Calculated properties

1. delta-GaSe (P63mc), sheet, 2 layers: DFT-LDA theoretical E$_g$^dir 1.350 eV [expt.: GaSe (P63mc): band gap = 3.5 eV (film, 1 layer, 77 K, scanning tunnelling spectroscopy)]
2. GeO$_6$Si$_2$ (C2): HSE06@PBE theoretical widest band gap in the vicinity of the Fermi level 6.477 eV, theoretical HOMO-LUMO gap 6.477 eV
3. SSeW, neutral vacancy on the S sublattice (V$_{\mathrm{S}}$) in a sheet, 36 atoms/cell: HSE (remark: doubtful) electron affinity 3.54 eV
4. Cu$_3$Pt$_2$ (R-3m): PET-MAD-S 1.6 (machine-learned potential) bulk modulus 182 GPa